Lu2InGaO6 (space group P-6m2); MACE-MPA-0 (machine-learned potential) (remark: without LO-TO splitting); highest Γ-point phonon frequency: 661 1/cm
WMoS4 (space group C2/m), at 6 GPa; GFN1-xTB (tight binding); hole eff. mass (directional harmonic avg.): 0.665 m0
Mn2MoSi (space group Fm-3m); PBEsol; density of states within about 0.2 eV of the Fermi energy: 0.479 states/eV per atom; mean carrier speed at the Fermi energy: 2.306 10⁵ m/s; shear modulus (VRH average): 127.7 GPa; Young's modulus (Voigt–Reuss–Hill average): 333.3 GPa; elastic stiffness coefficient c11: 454.0 GPa; elastic stiffness coefficient c12: 200.4 GPa
AlTi2Ga3O9 (space group P-3m1); MACE-MPA-0 (machine-learned potential) (remark: without LO-TO splitting); highest Γ-point phonon frequency: 903 1/cm
zinc-blende ZnS (space group F-43m), +1.5% uniaxial strain along [111]; PBE+D3(BJ); calculated band gap: 2.1 eV; vs experiment: unstrained ZnS (β, F-43m): band gap 3.54 eV (300 K)
VTi2HfS8 (space group P2/m); r2SCAN; density of states within about 0.4 eV of the Fermi energy: 0.252 states/eV per atom; spin polarization around the Fermi energy: 78.56 %; largest atomic spin magnetic moment: 1.402 μ_B
CdPbCs2Br6 (space group Pmm2), constrained to the Cs2PbZnBr6 lattice; LDA; calculated minimum direct band gap: 1.871 eV
TlZnScC2 (space group P-4m2), under 20 GPa pressure; PBE (remark: doubtful); density of states within about 0.2 eV of the Fermi energy: 0.074 states/eV per atom
AgScSe2 (space group R3m); PBEsol; formation energy: -1.1 eV atom⁻¹
MoWO6 (space group Pmma), Pmma-ordered, unlike-pair fraction 33%; PBEsol; configurational energy relative to the ordered Pmma structure containing 67% unlike pairs: -0.629 meV/atom
gray antimony (Sb), (0001)-plane biaxial strain: -1.5%; PBEsol; atomic volume: 29 A^3/atom; vs experiment: unstrained Sb (R-3m): volume 30.21 Å³/atom (299 K, diffraction)
Na2O (space group Pn-3m), on the lattice of Ag2O; PBEsol; nearest-neighbor distance averaged over all atoms: 2.042 Å; ⟨d⟩ from the Na site to its 2 NNs: 2.042 Å